r2SCAN meta-GGA predicts that Na2Se [#194] (lattice fixed to that of Na2S) has a Voigt–Reuss–Hill shear modulus of 19.19 GPa, a Hill Young's modulus EH of 50.38 GPa, an elastic stiffness constant C11 of 87.95 GPa, an elastic stiffness constant C12 of 59.82 GPa and an elastic stiffness constant C13 of 23.63 GPa.
GFN1-xTB (tight binding) predicts that SnSi9 [#44] has a Voigt–Reuss–Hill shear modulus of 41.72 GPa, a Hill Young's modulus EH of 107.3 GPa, a ν_VRH of 0.285, a Vickers hardness (empirical model) of 6.300 GPa and a polycrystalline P-wave velocity of 7.157 km s⁻¹.
SevenNet-l3i5 (machine-learned potential) predicts that GaCuS2 [#156] has a Voigt–Reuss–Hill shear modulus of 25.54 GPa, a Hill Young's modulus EH of 68.21 GPa, an elastic stiffness constant C11 of 104.4 GPa, an elastic stiffness constant C12 of 58.20 GPa, an elastic stiffness constant C13 of 39.26 GPa and an elastic stiffness constant C33 of 139.5 GPa.
GFN1-xTB (tight binding) predicts that SnGe [P63/mmc] has a Voigt–Reuss–Hill shear modulus of 36.10 GPa, a Hill Young's modulus EH of 96.48 GPa, a ΔE relative to the WZ phase of -167.6 meV/atom, a ν_VRH of 0.336, a polycrystalline P-wave velocity of 4.438 km s⁻¹ and a transverse sound velocity vt of the polycrystalline aggregate of 2.205 km s⁻¹.
SevenNet-l3i5 (machine-learned potential) predicts that AuNiB [Pmn21] (remark: doubtful: it relaxed to a cell whose proportions differ from the given one's by over 8%) has a Voigt–Reuss–Hill shear modulus of 39.69 GPa, a Hill Young's modulus EH of 110.8 GPa, a ν_VRH of 0.397, a polycrystalline P-wave velocity of 4.380 km s⁻¹, a transverse sound velocity vt of the polycrystalline aggregate of 1.814 km s⁻¹ and a θD^el of 265.2 K.
MACE-MPA-0 (machine-learned potential) predicts that InN has a Voigt–Reuss–Hill shear modulus of 52.08 GPa, a Hill Young's modulus EH of 135.4 GPa, an elastic stiffness constant C11 of 189.4 GPa, an elastic stiffness constant C12 of 87.86 GPa, an elastic stiffness constant C13 of 69.49 GPa and an elastic stiffness constant C33 of 183.3 GPa. In experiments on InN (P63mc), the C12 is 104 GPa (wurtzite, 300 K). In experiments on InN (P63mc), the C11 is 225 GPa (film, grazing-incidence inelastic x-ray scattering), the C13 is 108 GPa (film, grazing-incidence inelastic x-ray scattering) and the C33 is 265 GPa (film, grazing-incidence inelastic x-ray scattering).
SevenNet-0 (machine-learned potential) predicts that KAg2I3 [Cmcm] has a Voigt–Reuss–Hill shear modulus of 3.12 GPa, a Hill Young's modulus EH of 8.42 GPa, a ν_VRH of 0.348, a polycrystalline P-wave velocity of 1.740 km s⁻¹, a transverse sound velocity vt of the polycrystalline aggregate of 0.841 km s⁻¹ and a θD^el of 82.40 K.
MACE-MPA-0 (machine-learned potential) predicts that HfSnSi2O8 [#47] has a Voigt–Reuss–Hill shear modulus of 127.3 GPa and a Hill Young's modulus EH of 321.8 GPa.